Computed values

- Pu1 Rh3 [Pm-3m], +1.2% biaxial strain in the (111) plane: r²SCAN DOS within ~0.2 eV of EF 2.552 states/eV per atom, mean Fermi velocity ⟨vF⟩ 1.594 10⁵ m/s, strain-induced change in total energy 4.339 meV atom⁻¹, half-trace of the in-plane stress tensor (compression negative) 3.569 GPa
- Nb5WCo4 [P4/mmm], +0.75% uniaxial strain along [001]: HSE DOS within ~0.2 eV of EF 0.679 states/eV per atom, strain-induced change in total energy 0.908 meV atom⁻¹, uniaxial stress (tension positive) 2.532 GPa
- BaPtAl2 [Cmcm]: r²SCAN DOS within ~0.2 eV of EF 0.540 states/eV per atom
- 1T-NbSe2 [P-3m1], -2.4% uniaxial strain along [1-100]: r²SCAN+D3(BJ) DOS within ~0.2 eV of EF 0.552 states/eV per atom, mean Fermi velocity ⟨vF⟩ 4.857 10⁵ m/s, strain-induced change in total energy 4.875 meV atom⁻¹, uniaxial stress (tension positive) -3.123 GPa
- Sn2Zr2O [P4/mmm]: DFT-LDA DOS within ~0.2 eV of EF 0.733 states/eV per atom
- Ga1 Hf4 In1 [Cmmm]: r²SCAN DOS within ~0.2 eV of EF 0.361 states/eV per atom
- HfTi2SSe5 [P3m1]: DFT-LDA DOS within ~0.2 eV of EF 0.237 states/eV per atom
- Al1 Ni1 [C2/m]: GGA-PBEsol DOS within ~0.2 eV of EF 0.402 states/eV per atom
- Mn4Pd4Ni [I4/mmm]: GGA-PBEsol DOS within ~0.2 eV of EF 0.904 states/eV per atom, degree of spin polarisation around EF 8.92 %, largest on-site spin moment 3.501 μ_B
- Hf4Ti2SiGe3 [Amm2], +2.4% uniaxial strain along [100]: SOGGA DOS within ~0.2 eV of EF 0.886 states/eV per atom, strain-induced change in total energy 5.492 meV atom⁻¹, uniaxial stress (tension positive) 4.197 GPa
- Cl3 Mo1 [Pm-3m]: MS-PBEl DOS within ~0.2 eV of EF 1.186 states/eV per atom, mean Fermi velocity ⟨vF⟩ 3.471 10⁵ m/s
- Al1 Ba2 Zn1 [Imm2]: DFT-LDA (remark: doubtful) DOS within ~0.2 eV of EF 0.796 states/eV per atom
- Cu1 Np1 O1 Sb1 [P4/nmm]: HSE DOS within ~0.2 eV of EF 0.606 states/eV per atom, degree of spin polarisation around EF 69.06 %, largest on-site spin moment 3.033 μ_B
- L10 CoPt [P4/mmm], +0.5% uniaxial strain along [001]: r²SCAN DOS within ~0.2 eV of EF 0.747 states/eV per atom, mean Fermi velocity ⟨vF⟩ 4.562 10⁵ m/s, degree of spin polarisation around EF -59.89 %, largest on-site spin moment 2.164 μ_B, strain-induced change in total energy 0.244 meV atom⁻¹, uniaxial stress (tension positive) 1.224 GPa; vs experimental value: CoPt (P4/mmm): ordered moment 1.7 μB (for Co, on a powder)
- hexagonal close-packed Ru, +0.75% uniaxial strain along [11-20]: HSE DOS within ~0.2 eV of EF 0.599 states/eV per atom, mean Fermi velocity ⟨vF⟩ 9.053 10⁵ m/s
- Co1 Fe6 [R-3m]: HSE DOS within ~0.2 eV of EF 0.435 states/eV per atom, degree of spin polarisation around EF -57.81 %, largest on-site spin moment 3.013 μ_B
- Fe1 Mn2 Ni1 O6 [R3], on the lattice of FeNiTi2O6: vdW-DF-C09 DOS within ~0.2 eV of EF 0.612 states/eV per atom, degree of spin polarisation around EF -99.07 %, largest on-site spin moment 3.785 μ_B
- Hf1 Nb4 [C2/m]: r²SCAN+SOC DOS within ~0.2 eV of EF 1.326 states/eV per atom
- C1 Hf2 In2 [R-3m], +3% biaxial strain in the (0001) plane: GGA-PBEsol DOS within ~0.2 eV of EF 0.379 states/eV per atom, strain-induced change in total energy 25.70 meV atom⁻¹, half-trace of the in-plane stress tensor (compression negative) 6.865 GPa
- Co1 Fe1 Ni1 V1 [Pmmm], on the lattice of VFeCoAg: GGA-PBEsol (remark: doubtful) DOS within ~0.2 eV of EF 0.645 states/eV per atom, mean Fermi velocity ⟨vF⟩ 2.641 10⁵ m/s, degree of spin polarisation around EF -84.44 %, largest on-site spin moment 2.093 μ_B, spin-orbit-induced magnetic anisotropy energy (positive for an easy axis) -0.008 meV atom⁻¹, MAE density (easy axis if positive) -0.105 MJ/m³
- Gd2BiO2 [I4/mmm], +4.5% shear strain between [001] and [100]: r²SCAN DOS within ~0.2 eV of EF 0.128 states/eV per atom, degree of spin polarisation around EF -3.24 %, largest on-site spin moment 6.912 μ_B, strain-induced change in total energy 3.150 meV atom⁻¹, σ_shear 1.076 GPa
- Bi1 Ga1 [Pm-3m]: GGA-PBEsol DOS within ~0.2 eV of EF 0.541 states/eV per atom, mean Fermi velocity ⟨vF⟩ 12.21 10⁵ m/s
- TaCo [Pnma]: DFT-LDA DOS within ~0.2 eV of EF 0.666 states/eV per atom
- Ge2 Si3 Sn3 [P3m1], at 2 GPa: HSE DOS within ~0.2 eV of EF 0.116 states/eV per atom